Calculated properties

Experimentally, CsNO3 (P31) has a formation enthalpy of -121.14 kcal/mol (298 K). r2SCAN0 gives caesium nitrate (space group P3₁, no. 144) a ΔE_f of -1.0 eV/atom.
When GdMnO3 (Pnma) is measured, a = 5.318, b = 5.866, c = 7.431 Å (orthorhombic distorted perovskite (Pbnm), single crystal, Pbnm setting, on the paper's own axes). PBE0 predicts that gadolinium manganite (space group Pnma, no. 62) has a lattice constant a of 5.906 Å, a b of 7.387 Å and a c of 5.329 Å.
Experiment gives Ca2MgSi2O7 (P-421m) a bulk modulus of 93.5 GPa (powder, synchrotron X-ray diffraction). RPA predicts that dicalcium magnesium disilicate (space group P-42₁m, no. 113) (r²SCAN-relaxed geometry) has an incompressibility of 96 GPa.
Experiment gives EuF2 (Fm-3m) a shear modulus of 30.79 GPa (fluorite, single crystal, 300 K, Hill average of single-crystal constants, ultrasonic pulse), a Poisson's ratio of 0.294 (fluorite, single crystal, 300 K, Hill average of single-crystal constants, ultrasonic pulse), a C11 of 107.4 GPa (fluorite, single crystal, 300 K, ultrasonic) and a C12 of 43.4 GPa (fluorite, single crystal, 300 K, ultrasonic). PBE+D3 gives EuF2 (space group Fm-3m) a rigidity modulus μ of the isotropic aggregate of 29.7 GPa, an orientation-averaged Young's modulus of 77.9 GPa, an orientation-averaged Poisson's ratio of 0.312, an elastic stiffness constant C11 of 114 GPa, an elastic stiffness constant C12 of 46.8 GPa and an elastic stiffness constant C13 of 46.8 GPa.
When RbFeMo2O8 (P-3m1) is measured, a = 5.69, c = 7.48 Å. GGA-PBE gives rubidium iron molybdate (space group P-3m1, no. 164) a lattice constant a of 5.754 Å and a c of 7.791 Å.
When ScRh (Pm-3m) is measured, the formation enthalpy is -189 kJ/mol. vdW-DF-cx predicts that B2 ScRh (space group Pm-3m) has a ΔE_f of -1.0 eV/atom.
PBE0 predicts that Pb₂MnO₄ (space group P-42₁c, no. 114) has a theoretical energy band gap of 3.1 eV.
DFT-LDA predicts that Rh2FeSn (space group I4/mmm) has a mean atomic volume of 14 Å³ per atom.
In experiments on BiB3O6 (C2), the refractive index is 1.7806 (at 589 nm, least principal value). r2SCAN with spin-orbit coupling, by independent particles and with the shift to HSE06's gap, at 589 nm gives α-BIBO (space group C2, no. 5) (r²SCAN-relaxed geometry) a RI of 1.86 and a birefringence of 0.142.
In the lab, BaZrO3 (Pm-3m) shows an electronic permittivity of 4. revPBE+D3 gives cubic barium zirconium oxide (space group Pm-3m, no. 221) a high-frequency dielectric constant ε_∞ of 4.85.
When PbTiO3 (P4mm) is measured, the formation enthalpy is -1198.7 kJ/mol (macedonite, 298.15 K). r2SCAN+D3 predicts that tetragonal lead(II) titanate has a ΔE_f of -2.6 eV/atom.
GGA-PBEsol gives Na₃Li(SO₄)₂·6H₂O (space group R3c, no. 161) a rigidity modulus μ of the isotropic aggregate of 15.7 GPa, an orientation-averaged Young's modulus of 40.6 GPa, an orientation-averaged Poisson's ratio of 0.289, an elastic stiffness constant C11 of 55.9 GPa, an elastic stiffness constant C12 of 22.6 GPa and an elastic stiffness constant C13 of 19.5 GPa.
r2SCAN+D4 predicts that TbN (space group Fm-3m) has an elastic stiffness constant C33 of 360 GPa, an elastic stiffness constant C44 of 126 GPa and an elastic stiffness constant C66 of 126 GPa.
When K2AgIn3Se6 (C2/c) is measured, the volume is 29.69 Å³/atom (293 K, diffraction). PBE+D3 predicts that K₂AgIn₃Se₆ (space group C2/c, no. 15) has a mean atomic volume of 30 Å³ per atom.
As measured, NaF (Fm-3m) has a highest zone-centre phonon of 250.5 cm⁻¹. LAK gives rock salt sodium fluoride (remark: without LO-TO splitting) a top zone-centre optical mode of 288 cm^-1.
Measurements on MgCO3 (R-3c) find a C33 of 156 GPa (magnesite), a C44 of 54.8 GPa (magnesite, 298 K) and a C66 of 93 GPa (Brillouin scattering). GGA-PBEsol gives calcite-type magnesium carbonate an elastic stiffness constant C33 of 147 GPa, an elastic stiffness constant C44 of 54.6 GPa and an elastic stiffness constant C66 of 88.6 GPa.
revPBE gives cubic Laves phase LaRu₂ a m_spin(La) of 0.00 μB and a m_spin(Ru) of 0.00 μB.
GGA-PBEsol predicts that bismuth zinc oxyborate (space group Pba2, no. 32) has an elastic stiffness constant C33 of 173 GPa, an elastic stiffness constant C44 of 56.0 GPa and an elastic stiffness constant C66 of 46.0 GPa.
When Hg2SO4 (P2/c) is measured, the volume is 16.59 Å³/atom (295 K, diffraction). PET-MAD (a learned potential that was trained on r2SCAN), at its own relaxed structure and not DFT's predicts that dimercury sulfate (space group P2/c, no. 13) has a mean atomic volume of 17 Å³ per atom.
r2SCANh predicts that EuMnO3 (space group Pnma) has a m_spin(Eu) of 6.17 μB and a m_spin(Mn) of 3.21 μB.
B3LYP predicts that Gd-211 (space group Pnma, no. 62) (remark: of the electrons alone, at long wavelengths) has a RI of 2.08 and a birefringence of 0.0774.
When Na2In2GeSe6 (Cc) is measured, the band gap is 2.47 eV (powder, UV-vis-NIR diffuse reflectance). HSE06+D3 predicts that Na2In2GeSe6 (space group Cc) has a theoretical energy band gap of 2.3 eV.
Experimentally, TiCoSb (F-43m) has a = 5.883 Å (C1b half-Heusler, X-ray powder diffraction). RPBE gives half-Heusler titanium cobalt antimonide a lattice constant a of 5.937 Å.
In the lab, GaAsO4 (P3121) shows a volume of 13.63 Å³/atom (293 K, diffraction). rev-vdW-DF2 gives quartz-type gallium(III) arsenate a mean atomic volume of 14 Å³ per atom.
Experimentally, Ba2NiWO6 (Fm-3m) has a = 8.066 Å (experimental value quoted from Iwakura et al.). rev-vdW-DF2 gives double perovskite barium nickel tungstate a lattice constant a of 8.067 Å.
As measured, K4Si23 (Pm-3n) has a volume of 20.24 Å³/atom (diffraction). AM05 predicts that K₄Si₂₃ clathrate has a mean atomic volume of 20 Å³ per atom.
vdW-DF3-opt2 gives LaRu4Sb12 (space group Im-3) an elastic stiffness constant C33 of 197 GPa, an elastic stiffness constant C44 of 39.6 GPa and an elastic stiffness constant C66 of 39.6 GPa.
vdW-DF2 gives hexagonal vanadium diboride a magnetic moment of 0.0 μ_B/atom.
Experiment gives TlBr (Pm-3m) an electronic permittivity of 5.41 (CsCl type). HSEsol gives CsCl-type thallium monobromide a high-frequency dielectric constant ε_∞ of 5.73.
HSEsol predicts that monoclinic europium orthophosphate has a theoretical energy band gap of 3.1 eV.
In the lab, CdCl2 (R-3m) shows a formation enthalpy of -93 kcal/mol (291 K). GGA-PBEsol predicts that cadmium dichloride (space group R-3m, no. 166) has a ΔE_f of -1.1 eV/atom.
Experimentally, ThC (Fm-3m) has a formation enthalpy of -29.6 kcal/mol (298.15 K, combustion calorimetry). GGA-PBE gives rock-salt ThC (space group Fm-3m) a ΔE_f of -0.3 eV/atom.